DFT results

Q: What does PBEsol give for the (100) surface of Si2CGe (P-4m2) (5.2 Å film)?
A: The surface formation energy is 1.22 J/m2.

Q: What does PBEsol give for neutral Oᵢ in L12 TiPd₃ (32 atoms per supercell)?
A: The average DOS within approximately ±0.4 eV of the Fermi level is 0.360 states/eV per atom.

Q: What does PBEsol give for the (101) surface of ZrGeSb (P4/nmm) (13.8 Å film)?
A: The ⟨d_NN⟩ is 2.793 Å, the film thickness measured between the outermost atomic centers is 12.77 Å and the closest atom–atom distance is 2.602 Å.

Task: estimate the PBEsol result for neutral Va_O (next to 2 Ta and 1 V) in TaVO₄ (Cmmm) (24-atom supercell, elemental reference states).
Answer: ΔE_f 6.16 eV

Q: What does PBEsol give for a (001) film of PbSe (about 9 Å thick)?
A: The conduction band minimum below the vacuum level is 3.77 eV.

Task: estimate the SevenNet-0 (machine-learned potential) result for Nb₂AsP(010) surface (Imm2) (3.4 Å thick film).
Answer: surface formation energy 1.59 J/m2

Q: What does PBE give for Mn₃Sn(0001) surface (P6₃/mmc) (6.5 Å thick film)?
A: The ⟨d_NN⟩ is 2.701 Å, the film thickness measured between the outermost atomic centers is 5.059 Å and the closest atom–atom distance is 2.681 Å.

Task: estimate the PBEsol result for Ta_Ti (site 3 of 3) in ZrTi₃O₈ (Pm) (1 out of 6).
Answer: energy of substitution 1.31 eV

Q: What does PBEsol give for Hg₂SSe(112̄0) surface (P3m1) (8.5 Å thick film)?
A: The conduction band minimum below the vacuum level is 4.70 eV.

Task: estimate the PET-OMat-S (machine-learned potential) result for neutral Va_Se (site 4 of 10) in Hf₂Ta₂TiSe₁₀ (P3m1) (45-atom supercell, elemental reference states) (remark: doubtful: it includes the strain energy of another functional's geometry).
Answer: ΔE_f 2.77 eV

Q: What does MACE-MPA-0 (machine-learned potential) give for neutral Va_N (site 5 of 8) in GeSi₂N₄ (Pm) (28-atom supercell, elemental reference states)?
A: The ΔE_f is 4.76 eV.

Q: What does PBE give for TiVGe₄(110) surface (F222) (4.3 Å thick film)?
A: The WF is 4.47 eV.

Q: What does MEAM (force field) give for NiFe (P6̄m2)?
A: The volume is 11.5 Å3/atom.
Experiment gives NiFe (P4/mmm) a volume of 11.49 Å³/atom (diffraction).

Q: What does LDA give for the (010) surface of InAl2GaAs3Sb (Cm) (6.2 Å film)?
A: The conduction band minimum below the vacuum level is 4.85 eV.

Q: What does optB88-vdW give for Ti₃GeO₈ (P3m1) (remark: doubtful: it includes the strain energy of another functional's geometry)?
A: The E_mix (ref. TiO₂ and GeO₂, both P63/mmc) is -28.40 meV atom⁻¹.

Q: What does PBE give for neutral Va_O (site 2 of 4) in CdInAlO₄ (R3m) (28 atoms per supercell)?
A: The computed largest E_g near the Fermi energy is 0.387 eV and the computed ε(lowest unoccupied) − ε(highest occupied) is 0.043 eV.

Task: estimate the PBE result for the (110) face of tin diselenide (SnSe₂) (I4̄2d) (8.9 Å thick film).
Answer: ⟨d_NN⟩ 2.498 Å, film thickness measured between the outermost atomic centers 8.966 Å and closest atom–atom distance 2.357 Å

Task: estimate the SevenNet-l3i5 (machine-learned potential) result for In₂NP(110) surface (Pmc2₁) (6.6 Å thick film).
Answer: surface formation energy 0.57 J/m2

Q: What does MACE-MPA-0 (machine-learned potential) give for B19 TiPt(001) surface (9.6 Å thick film)?
A: The surface formation energy is 1.68 J/m2.

Q: What does PBEsol give for CaCN2 (C2/m)?
A: The relative permittivity ε_r (electronic contribution, averaged over directions) is 3.450 and the long-wavelength index of refraction (isotropic average) is 1.857.

Q: What does PBEsol give for WRuO4 (Cmmm)?
A: The lattice constant a is 6.763 Å, the lattice constant b is 6.843 Å, the unit cell dimension c is 2.786 Å, the volumetric mass density is 8.988 g/cm³, the ⟨d_NN⟩ is 1.959 Å and the closest atom–atom distance is 1.927 Å.

Q: What does PBE give for the (100) face of zirconium titanate (ZrTiO₄) (C2) (4.9 Å thick film) (remark: doubtful: it includes the strain energy of another functional's geometry)?
A: The surface formation energy is 0.65 J/m2.

Q: What does PBEsol give for TaMoN₂ (P3m1)?
A: The lattice constant a is 2.873 Å and the unit cell dimension c is 11.46 Å.

Task: estimate the PW91 result for the (111) surface of Cu (Fm-3m) (16.8 Å film) (remark: doubtful: it includes the strain energy of another functional's geometry).
Answer: surface formation energy 1.27 J/m2
When Cu (Fm-3m) is measured, the mean surface energy is 1.65 J/m² (solid-vapor).

Q: What does PBE give for HfZr₂N₃(001) surface (I4/mmm) (6.9 Å thick film)?
A: The ⟨d_NN⟩ is 2.227 Å, the film thickness measured between the outermost atomic centers is 4.702 Å and the closest atom–atom distance is 2.161 Å.

Task: estimate the LDA result for the (001) surface of Zr (Fm-3m) (4.5 Å film).
Answer: average DOS within approximately ±0.2 eV of the Fermi level 1.434 states/eV per atom

Q: What does r2SCAN give for SD-Li₂PNO₂?
A: The computed largest E_g near the Fermi energy is 6.529 eV and the computed ε(lowest unoccupied) − ε(highest occupied) is 6.529 eV.

Task: estimate the rev-vdW-DF2 result for neutral Va_Se (next to 3 Ti) in HfTiSe₄ (P3̄m1) (24 atoms per supercell).
Answer: average DOS within approximately ±0.4 eV of the Fermi level 0.523 states/eV per atom

Q: What does PBE give for the (001) surface of CoB (Pnma) (5.8 Å film)?
A: The WF is 5.08 eV.

Q: What does PBEsol give for Ta_Zr in HfZrTiN₃ (P3m1) (1 out of 4)?
A: The lattice constant a is 3.124 Å, the unit cell dimension c is 7.616 Å, the ⟨d_NN⟩ (dopant site, 6-fold coordination) is 2.216 Å and the relative change in volume per atom is -1.106 %.

Task: estimate the PBEsol result for a neutral Ga interstitial in Mo4GaSe4S4 (Cm) (26-atom cell) (remark: doubtful).
Answer: average DOS within approximately ±0.4 eV of the Fermi level 0.212 states/eV per atom

Q: What does LDA (VWN) give for a two-dimensional crystal of graphite (carbon) (P6₃/mmc) (2-layer)?
A: The computed energy gap is 0.00 eV.
Experiment gives C (P63/mmc) a band gap of 0.0 eV (film, 1 layer, electrical transport in field-effect transistors).